Computed values

Compound  Space group  Case  Method  Computed band gap Eg [eV]  experiment
ScSbO4  No. 141  -  r²SCAN  2.6  -
Fe3Al  No. 225  -  LDA  0.0  band gap = 0 eV (metallic, no gap)
Y2O3  No. 12  on the lattice of La2O3  GGA-PBE  3.3  unstrained Y2O3 (cubic, Ia-3): band gap = 5.6 eV
CoPt3Ni2Cu6  No. 25  -1.2% biaxial strain in the (100) plane  GGA-PBEsol  0.0  -
BaScInSi2  Cmmm  -2.4% biaxial strain in the (001) plane  GGA-PBE  0.0  -
ordered K0.5Li0.5AuS  No. 38  +1.6% biaxial strain in the (001) plane  HSE06@PBE  2.7  -
ordered Ga0.5Al0.5Sb  No. 160  -  HSE  1.0  -
Sc2Se2Te  -  sheet  HSE03  1.1  -
S  No. 152  -  GW (G0W0@PBE)  3.1  S (orthorhombic, Fddd): band gap = 2.6 eV
Sr2ZrTiO6  I4/m  -  GGA-PBEsol  2.7  -
ordered AlSe0.5S0.5  No. 164  on the lattice of Ga2SeS  HSE06@PBE  1.7  -
MgIr2Al  No. 225  on the lattice of MgIr2Si  WC  0.0  -
Cd8S7Se  P3m1  -  PBE0@PBE  2.5  -
TlGaPAs  No. 156  +2% uniaxial strain along [0001]  GGA-PBEsol  0.0  -
ordered Sn0.5Ge0.5Sb2Te4  No. 8  +2% uniaxial strain along [001], other dimensions held  GGA-PBE  0.2  -
MgSiAs2  I-42d  on the lattice of MgSiP2  HSE06@PBE  1.4  unstrained MgSiAs2 (I-42d): band gap = 1.83 eV
cubic CsPbBr3  Pm-3m  -  HSE  2.3  -
ordered In0.5Al0.5As0.5P0.5  No. 25  -  GGA-PBE  0.9  -
Mg4SnSiO8  F-43m  -  rSCAN  4.0  -
Na2Nb2O3S3  R3  -  PW91  1.1  -
Ta8C3N5  No. 47  Pmmm order with 58% unlike pairs  GGA-PBE  0.0  -
ordered Mg0.25Cd0.5Zn0.25O  No. 8  at 10 GPa  HSE06@PBE  1.9  -
ordered In0.75Ga0.25P  No. 38  on the lattice of In3GaAs4  B3LYP  1.2  In0.75Ga0.25P (P63mc): band gap = 1.6 eV (nanostructure, 10 K, photoluminescence assigned to band-to-band emission)
Li3Ag3Sn2  No. 160  +1% uniaxial strain along [1-100]  LDA  0.0  -